compound	space group	case	functional	remark	volume per atom [A^3/atom]	lab value
La2 P2 Pd1 Pt1	P-6m2	(0001) plane strained biaxially by +1%	GGA-PBEsol	-	20.7	-
half-Heusler NbRhSn	-	-	r²SCAN	-	19.6	volume 19.21 Å³/atom (diffraction)
Ba2 F1 H1 I2	P-4m2	under uniaxial strain of +0.8% in the [110] direction	optPBE-vdW	-	29.6	-
Ga5 N4 P1	Imm2	-	GFN1-xTB (tight binding)	-	14.7	-
Na2PdH6	Fm-3m	+2% uniaxial strain along [001]	optB88-vdW	-	10.9	-
Ag1 C4 In1 N2 P2	Cmm2	-	r²SCAN	-	30.4	-
CoSnCl2F4	P-1	-	r²SCAN	doubtful: it relaxed to a cell whose proportions differ from the given one's by over 8%	18.3	-
ordered CaAl$_2$Se$_{0.5}$S$_{3.5}$	Pm	-	GGA-PBEsol	-	21.6	-
Ca1 Cu2 Se2	P-3m1	-	r²SCAN	-	19.5	-
O4 Zr3	I4/mmm	-	r²SCAN	-	12.4	-
Ag1 Cu1 Sc2 Se4	Cm	external pressure of 3 GPa	SevenNet-l3i5+D3(BJ) (machine-learned potential)	-	20.3	-
Be1 C1 N2	I-42d	-	r2SCAN+D4	-	9.3	-
Cd1 Pd1	Pmma	-	PET-OMAD-S (machine-learned potential)	-	16.5	Cd1 Pd1 (P4/mmm): volume 16.64 Å³/atom (diffraction)
MgPb3Sn2Te6	C2/m	-	GGA-PBEsol	-	31.4	-
Ag2HgGeS2Te2	C2	-	GGA-PBEsol	-	26.2	-
Cd1 Se1	R3m	under uniaxial strain of -1% in the [1-100] direction	HSE06	-	28.9	unstrained Cd1 Se1 (P63mc): volume 28.05 Å³/atom (diffraction)